## C [R-3m, #166]
rev-vdW-DF2 results
lattice parameter a: 2.468 Å
lattice parameter c: 20.42 Å
ρ: 2.222 g/cm^3
average nearest-neighbor distance: 1.425 Å
min. NN distance for C: 1.425 Å
expt.: C (pyrolytic carbon): density = 2.2 g/cm³ (293 K)

## CNb2O2, 2D sheet, in-plane ε_xx = ε_yy = -2%
DFT (PBE) results
density of electronic states g(E) within roughly 0.2 eV on either side of the Fermi level: 0.213 states/eV per atom
energy relative to the unstrained structure: 16.67 meV per atom
mean in-plane stress (σ_xx + σ_yy)/2 (negative in compression): -8.098 N/m

## Mn3Pd5Sn2 [R-3m, #166]
DFT (PBE) results
magnetic moment: 1.28 Bohr magnetons per atom

## BrCsF [I4/mmm, #139]
DFT-LDA results
volume per atom: 27.6 Å^3/atom

## InGaSe2, sheet, +1.6% uniaxial strain in its plane, at right angles to a shortest lattice vector
SCAN results
remark: doubtful
electron affinity (EA): 4.46 eV

## AgCu5NiPt [Pmm2, #25]
DFT (PBE) results
density of electronic states g(E) within roughly 0.2 eV on either side of the Fermi level: 0.487 states/eV per atom

## fcc Ti
DFT-LDA results
elastic stiffness c44: 57.41 GPa
Poisson's ratio from the Hill-averaged bulk and shear moduli: 0.374
longitudinal sound velocity v_l (polycrystalline): 5.795 km/s
transverse acoustic velocity v_T in polycrystalline form: 2.599 km/s
Debye temperature (elastic): 346.0 K
expt.: Ti (P63/mmc): Poisson's ratio = 0.31 (polycrystal, 298 K), longitudinal speed of sound = 6070 m/s (298 K), transverse speed of sound = 3.12 km/s (at room temperature), Debye temperature = 430 K (approximate)

## AgO2Y [P63/mmc, #194], biaxially strained by +2.4% in the (0001) plane
PET-OMAD-S+D3(BJ) (machine-learned potential) results
volume per atom: 16.3 Å^3/atom

## BaCa2F6 [P-3m1, #164]
PET-MAD-S 1.6 (machine-learned potential) results
elastic stiffness c44: 36.83 GPa

## Ga2SeTe [P-6m2, #187], under 8 GPa pressure
DFT-LDA results
remark: without LO-TO splitting
highest Γ-point phonon frequency: 338 1/cm

## κ-AlCCo3 [Pm-3m, #221]
DFT (PBE) results
arithmetic mean of the Voigt and Reuss shear moduli: 115.6 GPa
VRH Young's modulus: 297.7 GPa
elastic stiffness c11: 454.4 GPa
elastic stiffness c12: 123.6 GPa
elastic stiffness c44: 90.63 GPa
Poisson's ratio from the Hill-averaged bulk and shear moduli: 0.288

## As4Li7Mn [P-42m, #111]
DFT (PBE) results
magnetic moment: 0.17 Bohr magnetons per atom

## GePd2 [Pnma, #62]
DFT (PBE) results
volume per atom: 15.6 Å^3/atom

## SnCdSTe [R3m], on the lattice of SnGeSTe
rev-vdW-DF2 results
remark: doubtful
density of electronic states g(E) within roughly 0.2 eV on either side of the Fermi level: 0.110 states/eV per atom

## Ba2SiN2Cl2 [C2/m]
r2SCAN+rVV10 results
arithmetic mean of the Voigt and Reuss shear moduli: 12.61 GPa
VRH Young's modulus: 33.98 GPa
Poisson's ratio from the Hill-averaged bulk and shear moduli: 0.348
longitudinal sound velocity v_l (polycrystalline): 3.828 km/s
transverse acoustic velocity v_T in polycrystalline form: 1.849 km/s

## CCaFKO3 [P-6m2, #187], (0001) biaxial strain, ε_∥ = +2%, ε_⊥ = 0
vdW-DF-cx results
remark: doubtful
harmonic mean of the directional hole effective masses: 1.587 m_e

## rocksalt NV
rSCAN results
remark: doubtful: it includes the strain energy of another functional's geometry
formation energy per atom: -1.18 eV atom⁻¹
expt.: formation enthalpy = -217.2 kJ/mol, or -1.126 eV/atom (298 K)

## Ag4SSe [Amm2]
DFT (r2SCAN) results
remark: doubtful: it relaxed to a cell whose proportions differ from the given one's by over 8%
harmonic mean of the directional hole effective masses: 0.538 m_e

## Al2MoW [C2/m, #12], biaxially strained by +1% in the (001) plane
PET-MAD-S 1.6 (machine-learned potential) results
energy relative to the unstrained structure: 3.797 meV per atom
average in-plane stress (tensile positive): 3.898 GPa

## cubic perovskite BaO3Ti, biaxially strained by -0.8% in the (001) plane
DFT (PBE) results
volume per atom: 12.9 Å^3/atom
expt.: unstrained BaO3Ti (Pm-3m): volume = 12.86 Å³/atom (diffraction)

## Co2Fe3 [C2/m, #12]
PET-OMat-S (machine-learned potential) results
lowest zone-center optical phonon frequency (negative if imaginary): 198.4 1/cm

## cubic CTi2, biaxially strained by +1.5% in the (001) plane
DFT (PBE) results
volume per atom: 13.6 Å^3/atom

## Ru5Ta3W2 [P2/m, #10], biaxially strained by +2% in the (001) plane
DFT (PBE) results
volume per atom: 15.9 Å^3/atom

## CdMgO4Sn2 [P4mm, #99]
hybrid DFT (HSE06) results
calculated smallest direct gap: 1.948 eV

## SrSc2B2O7 [R32]
MACE-MPA-0 (machine-learned potential) results
B_0: 70 GPa

## HfO4Ti [Pmn21, #31], under 5 GPa pressure
PET-OMat-S (machine-learned potential) results
volume per atom: 11.4 Å^3/atom

## Al3GaO6 [R3, #146]
DFT (r2SCAN) results
volume per atom: 8.8 Å^3/atom

## CdZnAl4O8 [F-43m], +1.5% uniaxial strain along [110]
DFT (PBE) results
volume per atom: 10.4 Å^3/atom

## CCu6Se [P-6m2, #187]
PET-MAD-S 1.6 (machine-learned potential) results
volume per atom: 12.8 Å^3/atom

## Cl4CuGa [P2/m, #10]
PBE+D3(BJ) results
ρ: 3.599 g/cm^3
average nearest-neighbor distance: 2.396 Å
lattice parameter a: 5.758 Å
b: 3.553 Å
lattice parameter c: 6.203 Å
conventional-cell β: 90.39 degrees

## O5VW [Amm2, #38]
LAK results
remark: doubtful: it includes the strain energy of another functional's geometry
formation energy per atom: -2.44 eV atom⁻¹

## HfO6Pb2Ti [P4/mmm, #123], under 6 GPa pressure
DFT (PBEsol) results
remark: doubtful
electron band mass: 0.71 m_e